First-principles data

compound, symmetry, case, method, remark, result, expt.
Fe3Mn3Si2, P-6m2, "substitutional Ga impurity at the Si site (site 1 of 2), 16.7% Ga-doped", revPBE, -, D(E) averaged from about 0.4 eV below to about 0.4 eV above EF 0.977 states/eV per atom; spin polarization near the Fermi level 4.18 %; total spin moment per cell 28.01 Bohr magnetons; maximum spin magnetic moment on a single atom 1.614 Bohr magnetons, -
VO2, -, "film, in (100) orientation,, approximately 11 Å thick, with Se on the outermost O sites", DFT-r2SCAN, -, D(E) averaged from about 0.2 eV below to about 0.2 eV above EF 0.358 states/eV per atom; spin polarization near the Fermi level 86.62 %; maximum spin magnetic moment on a single atom 1.096 Bohr magnetons, -
Zn3HgTe2Se2, Cm, -, DFT-PBEsol, -, ΔH_mix relative to HgZn3Se4 (Cm) and HgZn3Te4 (Cm) 25.82 meV/atom, -
Sn2CuLi, P-3m1, -, DFT-PBE, -, theoretical energy band gap 0.0 eV, -
Ga3InN4, P3m1, "neutral missing N atom (site 3 of 4), 32 atoms per supercell", DFT-HSE06, -, theoretical widest gap in the density of states around EF 1.277 eV; theoretical HOMO-LUMO energy gap ΔEHL 0.000 eV, "In0.25Ga0.75N (alloy, wurtzite, P63mc): band gap 2.71 eV (film, spectroscopic ellipsometry)"
VSe2, P-3m1, "2D sheet, 2-layer", PBE+D3(BJ), not the ground state, D(E) averaged from about 0.2 eV below to about 0.2 eV above EF 0.631 states/eV per atom; spin polarization near the Fermi level -7.55 %; maximum spin magnetic moment on a single atom 0.461 Bohr magnetons, -
InPN2O, Cm, -, DFT-PBEsol, -, average distance between In and its 4 nearest neighbours 2.082 Å, -
SnPb4Se5, I4/mmm, -, SevenNet-l3i5 (machine-learned potential), -, formation energy from the elements -0.5 eV per atom, -
Al2NP, R-3m, "(10-10) surface, t_film = 5.5 Å", revPBE, doubtful: it includes the strain energy of another functional's geometry, surface energy per unit area 0.2 J/m², -
ZnCdS2, P3m1, "(11-20) surface, t_film = 3.9 Å", DFT-PBEsol, -, ionisation energy 6.3 eV, -
Co2PBr, P-6m2, "(11-20) surface, 4.8 Å film", DFT (LDA), doubtful: it includes the strain energy of another functional's geometry, surface energy per unit area 1.4 J/m², -
NiCuSrAs2, F222, -, revTPSS, doubtful: it includes the strain energy of another functional's geometry, ΔH_mix relative to SrNi2As2 (I4/mmm) and SrCu2As2 (I4/mmm) 8.912 meV/atom, -
MoGeSi, I4mm, "neutral Ge vacancy, 27-atom cell", DFT-PBEsol, -, D(E) averaged from about 0.4 eV below to about 0.4 eV above EF 0.394 states/eV per atom, -
AlCuNi, P3m1, "neutral missing Ni atom, 27 atoms per supercell", RPBE, -, D(E) averaged from about 0.4 eV below to about 0.4 eV above EF 0.579 states/eV per atom, -
AgP2BiSe6, P21, -, r2SCAN+rVV10, doubtful, electron effective mass m* 1.01 m_0, -
TiOBr, Pmmn, "sheet, 2 layers", vdW-DF-cx, -, D(E) averaged from about 0.2 eV below to about 0.2 eV above EF 0.508 states/eV per atom, -